Computed values

Q: What does GGA-PBE give for Al₂NAs [P3m1] (same cell size and shape as Al₂NP)?
A: The bulk modulus B is 127 GPa.

Q: What does GGA-PBE give for TiZr₂HfSe₈ [P4̄m2]?
A: The lowest Γ-point phonon frequency excluding acoustic modes (imaginary reported as negative) is -129.4 cm-1.

Task: estimate the DFT-LDA result for a 2D sheet of GaBiSnSe₄ (same cell size and shape as SnBiSbSe₄) (remark: doubtful).
Answer: E_vac − E_VBM 5.7 eV

Q: What does LDA (VWN) give for PtTaSi [F4̄3m] (same cell size and shape as TaNiSi)?
A: The average DOS within approximately ±0.2 eV of the Fermi level is 0.965 states/eV per atom and the average Fermi velocity is 3.171 10⁵ m/s.

Task: estimate the GGA-PBEsol result for rock-salt TiN [Fm-3m].
Answer: average volume per atom 9 Å3/atom
As measured, it has a volume of 9.49 Å³/atom (diffraction).

Q: What does MACE-MPA-0 (machine-learned potential) give for GaAgPtSc [F4̄3m]?
A: The elastic tensor component C11 is 92.38 GPa, the elastic tensor component C12 is 109.0 GPa and the elastic tensor component C44 is 20.59 GPa.

Task: estimate the LAK result for Ag₃Sb [P6̄m2] (-2% (0001) biaxial strain) (remark: doubtful).
Answer: average DOS within approximately ±0.2 eV of the Fermi level 0.290 states/eV per atom and average Fermi velocity 10.92 10⁵ m/s

Q: What does GGA-PBE give for rhombohedral GaLaO3 [R-3c] (+1.2% biaxial strain in the (0001) plane)?
A: The cell parameter a is 5.662 Å, the c-axis lattice parameter is 13.36 Å, the crystal density is 6.893 g/cm³, the average nearest-neighbor distance is 2.100 Å, the minimum distance from La to its nearest neighbors is 2.425 Å and the longest La–X distance (X = first-shell neighbor) is 2.425 Å.
As measured, unstrained GaLaO3 (high-temperature, LaAlO3 type, R-3c) has a = 5.579, c = 13.54 Å (high-temperature phase, hexagonal axes). As measured, unstrained GaLaO3 (perovskite, Pnma) has a density of 7.208 g/cm³ (from unit-cell volume).

Q: What does DFT-LDA give for ordered Ge₁.₅Si₁.₅N₄ [C2] (biaxially strained by +2% in the (010) plane, cell otherwise fixed)?
A: The calculated energy gap is 2.4 eV.

Q: What does r2SCAN meta-GGA give for Tl₂CoSr₂O₆ [Cmce]?
A: The net magnetic moment μ is 0.3 μB/atom.

Q: What does GGA-PBE give for TiZrPb₂O₆ [P4/mmm] (remark: doubtful)?
A: The average electron effective mass is 0.79 m₀.

Task: estimate the PBE+D3(BJ) result for ordered GaSe₀.₆₂₅S₀.₃₇₅ [P3m1].
Answer: average volume per atom 23 Å3/atom

Q: What does GGA-PBE give for ordered Cd₀.₅Zn₀.₅S [R3̄m]?
A: The average volume per atom is 19 Å3/atom.

Q: What does optB86b-vdW give for Al₂CS [R3m]?
A: The average volume per atom is 16 Å3/atom.

Task: estimate the GFN1-xTB (tight binding) result for SnGe3 [P3m1].
Answer: average volume per atom 26 Å3/atom

Q: What does PET-MAD-S 1.6 (machine-learned potential) give for ordered ZrGe₀.₅Sn₀.₅ [P3m1] (remark: without LO-TO splitting)?
A: The ω_max(Γ) is 276 cm-1.